First-principles data

compound	space group	case	theory	remark	result	measured
AlIn2GaN4	Cm	+2.25% shear strain between [010] and [100]	PBE0@PBE	-	calculated band gap 2.3 eV	-
monoclinic ZrI4	P2/c	-1.2% uniaxial strain along [100]	rVV10	-	calculated smallest direct gap 1.720 eV	-
tetragonal Pb2SnTiO6	P4/mmm	-	PBEsol	doubtful	mean electron effective mass 0.70 m_e	-
cubic ordered Sc0.75In0.25N	Pm-3m	on the lattice of Sc3TiN4	LDA	-	lowest optical phonon at the zone centre (negative if imaginary) 164.8 cm⁻¹	-
monoclinic ordered Hf0.25Ti0.75O2	Cm	+3.6% biaxial strain in the (001) plane	PBE	-	mean electron effective mass 0.85 m_e	-
monoclinic PdNi3Pt2Si2	Pm	-	PET-OMat-S (machine-learned potential)	-	lowest optical phonon at the zone centre (negative if imaginary) 59.23 cm⁻¹	-
rhombohedral La3ScO6	R-3	-1.5% biaxial strain in the (11-20) plane, other dimensions held	PBE	-	calculated band gap 4.2 eV	-
trigonal AuBiPF	P3m1	-	LDA (VWN)	-	calculated band gap 0.0 eV	-
K2NiF4-type Ca2SiO4	-	+2% biaxial strain in the (110) plane	r²SCAN	-	mean electron effective mass 0.64 m_e	-
tetragonal KBa4Sb3O	I4/mcm	-	PBEsol	-	formation energy -1.5 eV/atom	-
rhombohedral Ta2NbN3	R32	-1.6% biaxial strain in the (10-10) plane	SevenNet-l3i5 (machine-learned potential)	without LO-TO splitting	highest zone-center phonon frequency 597 cm-1	-
LaBiAl2O6	P-3m1	-	PBEsol	-	mean electron effective mass 0.45 m_e	-
HfAlC2	R-3m	-1% biaxial strain in the (0001) plane	PBE	-	density of states within about 0.2 eV of the Fermi level 0.534 states/eV per atom; mean Fermi velocity 4.582 10⁵ m/s; energy relative to the unstrained cell 3.031 meV/atom; mean in-plane stress, positive in tension -4.199 GPa	-
monoclinic AlIn2GaN2As2	P2	+0.8% uniaxial strain along [010]	PBE	-	lattice constant a 5.293 Å; lattice constant b 5.393 Å; lattice constant c 5.382 Å; density 5.451 g/cm³; mean distance to the nearest neighbour 2.184 Å; shortest distance from In to its first shell of neighbours 2.324 Å	-
orthorhombic Ba2Si	Pnma	-	PET-OMAD-S (machine-learned potential)	-	formation energy -0.3 eV/atom	formation enthalpy = -107 kJ/mol (powder, Knudsen effusion vapour pressures)
cubic GdPt4Ge12	Im-3	-	PBE+U	-	largest spin moment on one atom 6.920 μB	-